Compound & Space group & System & Functional & Calculated band gap [eV] & lab value \\
\hline
monoclinic ordered Mg0.75Zn0.25S & Cm & - & PBE0@PBE & 4.7 & - \\
rhombohedral ordered Cs2Sn0.5Ge0.5Br6 & R-3m & shear strain of +1.12% between the [1-100] and [0001] directions & HSE06@PBE & 2.0 & - \\
Mo2S3Se & Pmn21 & -1.5% biaxial strain in the (010) plane & PBE+D3(BJ) & 0.8 & Mo2S3Se (alloy, P63/mmc): optical gap = 1.79 eV (1 layer, photoluminescence) \\
monoclinic Br6IrTi & C2/c & - & DFT-HSE06 & 2.0 & - \\